Simulation summary

| crystal | symmetry | case | method | cell volume per atom [Å^3/atom] | experiment |
|---|---|---|---|---|---|
| NaMnTiTe4 | Pm | - | r2SCAN | 30 | - |
| CsSbBr6 | F-43m | - | r2SCAN | 41 | - |
| SrSb2O6 (strontium metaantimonate) | P6_3/mcm | - | r2SCAN | 15 | SrSb2O6 (P-31m): volume = 14.35 Å³/atom (294 K, diffraction) |
| Y2Pt2In | Cmmm | NM calculation | r2SCAN | 23 | - |